Calculated properties

| Formula | Symmetry | System | Theory | Remark | Volume [Å³/atom] | experiment |
|---|---|---|---|---|---|---|
| Nb6GeSb | P-4m2 | 2 + 2 superlattice | r2SCAN | - | 17.7 | - |
| ScInAl2Sb4 | P3m1 | 1 + 1 superlattice | r2SCAN | - | 29.0 | - |
| SnGeSi<sub>2</sub>C<sub>2</sub> | Pmm2 | 2 + 2 superlattice | r2SCAN | - | 15.3 | - |
| Ga<sub>3</sub>P<sub>2</sub>As | I-4m2 | - | GFN1-xTB (tight binding) | - | 23.0 | - |
| BaCa<sub>2</sub>Zn<sub>2</sub>CdIn | R3m | 1 + 1 superlattice | r2SCAN | - | 29.9 | - |
| Fe<sub>2</sub>CoNi<sub>2</sub>Ir<sub>7</sub> | Cmm2 | 2 + 2 superlattice | MACE-MPA-0 (machine-learned potential) | - | 13.3 | - |
| ZrTiSi | P4/nmm | 1 + 1 superlattice | HSE06 | - | 17.7 | - |
| HoGa<sub>2</sub> | Fd-3m | - | BEEF-vdW | doubtful: the cell isn't fully relaxed | 20.6 | HoGa2 (P6/mmm): volume 20.51 Å³/atom (diffraction) |